First-principles data

Sc2GaAlN4 (Pmmm), at 5 GPa | DFT (PBEsol) | lattice parameter along the a axis 3.040 angstrom | lattice constant b 4.314 angstrom | c 6.087 angstrom | mass per unit volume 5.047 g/cm3 | mean nearest-neighbour distance 2.132 angstrom | Ga-site bond length averaged over the 6 nearest neighbours 2.186 angstrom
MgNi₃O₄ (R3̄m, No. 166), biaxially strained by -1.2% in the (112̄0) plane | DFT (PBEsol) | lattice parameter along the a axis 5.817 angstrom | c 7.060 angstrom | mass per unit volume 6.294 g/cm3 | mean nearest-neighbour distance 2.042 angstrom | distance from magnesium to the closest atom in its first coordination shell 2.042 angstrom | d_max from Mg to its first coordination shell 2.066 angstrom
In₂SbAs (P4̄m2, No. 115), +1.5% uniaxial deformation along [001] | DFT (PBE) | lattice parameter along the a axis 4.519 angstrom | c 12.98 angstrom | mass per unit volume 5.342 g/cm3 | mean nearest-neighbour distance 2.766 angstrom | distance from antimony to the closest atom in its first coordination shell 2.846 angstrom | d_max from Sb to its first coordination shell 2.849 angstrom
MnBC (P6̄m2, No. 187) | DFT (PBE) | lattice parameter along the a axis 2.774 angstrom | c 3.704 angstrom | mass per unit volume 5.229 g/cm3 | mean nearest-neighbour distance 1.884 angstrom
AuCuNiSn (Pmn2₁, No. 31) | DFT (PBE) | lattice parameter along the a axis 4.438 angstrom | lattice constant b 4.749 angstrom | c 5.905 angstrom | mass per unit volume 11.69 g/cm3 | mean nearest-neighbour distance 2.698 angstrom | distance from gold to the closest atom in its first coordination shell 2.711 angstrom
FeNbSe₄ (P6̄m2, No. 187), biaxially strained by +1.2% in the (0001) plane | rev-vdW-DF2 | lattice parameter along the a axis 3.432 angstrom | c 12.15 angstrom | mass per unit volume 6.225 g/cm3 | mean nearest-neighbour distance 2.519 angstrom | distance from iron to the closest atom in its first coordination shell 2.436 angstrom | d_max from Fe to its first coordination shell 2.436 angstrom
KLaHfTiO₆ (F4̄3m, No. 216) | DFT (r2SCAN) | lattice parameter along the a axis 7.997 angstrom | mass per unit volume 6.498 g/cm3 | mean nearest-neighbour distance 2.136 angstrom | distance from titanium to the closest atom in its first coordination shell 1.952 angstrom | d_max from Ti to its first coordination shell 1.952 angstrom
Mo₄S₃Se₃Te₂ (P3m1, No. 156), biaxially strained by +0.8% in the (0001) plane | PBE+D3(BJ) | lattice parameter along the a axis 3.302 angstrom | c 25.37 angstrom | mass per unit volume 6.740 g/cm3 | mean nearest-neighbour distance 2.515 angstrom | distance from sulfur to the closest atom in its first coordination shell 2.428 angstrom | d_max from S to its first coordination shell 2.438 angstrom
MnZn₃SeTe₃ (Amm2, No. 38), under 4 GPa | DFT (PBEsol) | lattice parameter along the a axis 4.180 angstrom | lattice constant b 8.221 angstrom | c 11.75 angstrom | mass per unit volume 5.863 g/cm3 | mean nearest-neighbour distance 2.490 angstrom
Fe₄SnSi₃ (R3, No. 146) | DFT (PBE) | lattice parameter along the a axis 6.480 angstrom | c 8.256 angstrom | mass per unit volume 7.075 g/cm3 | mean nearest-neighbour distance 2.345 angstrom | distance from tin to the closest atom in its first coordination shell 2.521 angstrom | d_max from Sn to its first coordination shell 2.902 angstrom
WReS₂Se₂ (P6̄m2, No. 187), biaxially strained by +0.8% in the (112̄0) plane | PBE+D3(BJ) | lattice parameter along the a axis 3.168 angstrom | c 12.74 angstrom | mass per unit volume 8.926 g/cm3 | mean nearest-neighbour distance 2.473 angstrom | distance from tungsten to the closest atom in its first coordination shell 2.410 angstrom | d_max from W to its first coordination shell 2.416 angstrom
cubic scandium nitride | DFT (PBE) | lattice parameter along the a axis 4.511 angstrom | mass per unit volume 4.267 g/cm3 | mean nearest-neighbour distance 2.255 angstrom; vs experiment: a = 4.509 Å (diffraction), density = 4.21 g/cm³ (cubic, theoretical density)
Ca₂TiVO₆ (P4/mmm, No. 123), under 6 GPa | DFT (PBEsol) | lattice parameter along the a axis 3.760 angstrom | c 7.538 angstrom | mass per unit volume 4.284 g/cm3 | mean nearest-neighbour distance 2.029 angstrom | distance from titanium to the closest atom in its first coordination shell 1.880 angstrom | d_max from Ti to its first coordination shell 1.912 angstrom
Ti₃TlC (Pm3̄m, No. 221) | DFT (PBEsol) | lattice parameter along the a axis 4.208 angstrom | mass per unit volume 8.025 g/cm3 | mean nearest-neighbour distance 2.278 angstrom; vs experiment: a = 4.209 Å (cubic antiperovskite)
MoWS₄ (P6̄m2, No. 187), biaxially strained by -2% in the (0001) plane | PBE+D3(BJ) | lattice parameter along the a axis 3.088 angstrom | c 12.18 angstrom | mass per unit volume 6.735 g/cm3 | mean nearest-neighbour distance 2.391 angstrom | distance from tungsten to the closest atom in its first coordination shell 2.395 angstrom | d_max from W to its first coordination shell 2.395 angstrom
MnNiB₂P₂ (Pm, No. 6), biaxially strained by -1.2% in the (010) plane | DFT (PBEsol) | lattice parameter along the a axis 4.436 angstrom | lattice constant b 3.043 angstrom | c 4.911 angstrom | mass per unit volume 5.223 g/cm3 | mean nearest-neighbour distance 1.999 angstrom | distance from phosphorus to the closest atom in its first coordination shell 1.936 angstrom
hafnium titanate (Cm, No. 8), -1% uniaxial deformation along [010] | DFT (PBE) | lattice parameter along the a axis 12.93 angstrom | lattice constant b 3.856 angstrom | c 6.835 angstrom | mass per unit volume 5.933 g/cm3 | mean nearest-neighbour distance 1.913 angstrom | distance from oxygen to the closest atom in its first coordination shell 1.738 angstrom; vs experiment: unstrained HfTiO4 (Pbcn): density = 7.21 g/cm³
Al₄C₂Ge (R3m, No. 160) | rev-vdW-DF2 | lattice parameter along the a axis 3.221 angstrom | c 34.21 angstrom | mass per unit volume 3.315 g/cm3 | mean nearest-neighbour distance 2.134 angstrom
GeSi₂O₆ (C222, No. 21) | DFT (PBE) | lattice parameter along the a axis 5.197 angstrom | lattice constant b 9.141 angstrom | c 5.725 angstrom | mass per unit volume 2.745 g/cm3 | mean nearest-neighbour distance 1.647 angstrom | distance from oxygen to the closest atom in its first coordination shell 1.630 angstrom
TiNbMo4 (P2/m), at 6 GPa | DFT (r2SCAN) | lattice parameter along the a axis 2.776 angstrom | lattice constant b 4.417 angstrom | c 7.644 angstrom | mass per unit volume 9.293 g/cm3 | mean nearest-neighbour distance 2.685 angstrom | distance from titanium to the closest atom in its first coordination shell 2.699 angstrom
MnP-type NiSi (Pnma) | DFT (PBEsol) | lattice parameter along the a axis 5.113 angstrom | lattice constant b 3.355 angstrom | c 5.503 angstrom | mass per unit volume 6.106 g/cm3 | mean nearest-neighbour distance 2.263 angstrom; vs experiment: a = 5.182, b = 3.334, c = 5.619 Å (powder X-ray diffraction, on the paper's own axes), density = 5.86 g/cm³ (B31 (MnP type))
Co₄In₃Al₇ (P6₃/mmc, No. 194) | DFT (PBE) | lattice parameter along the a axis 8.024 angstrom | c 7.666 angstrom
Ba2PbSnO6 (Fm-3m), at 6 GPa | DFT (PBEsol) | lattice parameter along the a axis 8.310 angstrom | mass per unit volume 8.061 g/cm3 | mean nearest-neighbour distance 2.223 angstrom | Pb-site bond length averaged over the 6 nearest neighbours 2.122 angstrom
HfTiN₂ (C2/m, No. 12), biaxially strained by +3% in the (100) plane | DFT (PBEsol) | lattice parameter along the a axis 10.01 angstrom | lattice constant b 3.182 angstrom | c 5.526 angstrom | mass per unit volume 9.757 g/cm3 | mean nearest-neighbour distance 2.157 angstrom | distance from titanium to the closest atom in its first coordination shell 2.136 angstrom